crystal	symmetry	system	functional	result	observed
triclinic ordered ScTe1.75Se0.25	P1	-	PBEsol	volume per atom 28.0 Å³ per atom	-
tetragonal ZrTiNbN3	I4mm	-	HSE06	calculated bandgap 0.00 eV	-
tetragonal Co2PtNi	I4/mmm	-	LDA (VWN)	average DOS within approximately ±0.2 eV of the Fermi level 1.177 states/eV per atom; avg. Fermi velocity vF 2.940 10⁵ m/s; electron spin polarization in an energy window around EF -67.19 %; maximum spin magnetic moment on a single atom 1.757 Bohr magnetons	-
Sn2Ge5C	Cmm2	-0.8% biaxial strain in the (100) plane	GFN1-xTB (tight binding)	lowest zone-center optical phonon frequency (negative if imaginary) 10.65 cm-1	-
rhombohedral La2NiSn	R3m	-	OFR2	average DOS within approximately ±0.2 eV of the Fermi level 0.526 states/eV per atom; avg. Fermi velocity vF 3.420 10⁵ m/s	-
rock-salt ZnO	-	-1.5% uniaxial strain along [111]	PET-OMat-S (machine-learned potential)	volume per atom 10.2 Å³ per atom	unstrained ZnO (P63mc): volume = 11.80 Å³/atom (diffraction)
rhombohedral CdGaAsS	R3m	-	HSE06	calculated smallest direct gap 1.343 eV; harmonic mean of the directional hole effective masses 0.165 m_e	-
Ag3As11	Cm	-1% biaxial strain in the (001) plane	DSH	calculated bandgap 0.88 eV	-
In5Ga2As7	I-4m2	-	HSE06	heat of formation -0.37 eV atom⁻¹	-
monoclinic BiGaO3	Cm	+1% biaxial strain in the (001) plane	MACE-MPA-0 (machine-learned potential)	strain energy 1.563 meV/atom; mean in-plane normal stress in the tension-positive convention 1.779 GPa	-
alpha-GeTe	-	+3% uniaxial strain along [11-20], other dimensions held	PET-OMAD-S (machine-learned potential)	strain energy 6.277 meV/atom; uniaxial stress σ (positive in tension) 2.469 GPa	-
Ta3Nb4	I4/mmm	-2.4% biaxial strain in the (001) plane	WC	average DOS within approximately ±0.2 eV of the Fermi level 1.458 states/eV per atom; strain energy 16.01 meV/atom; mean in-plane normal stress in the tension-positive convention -6.895 GPa	-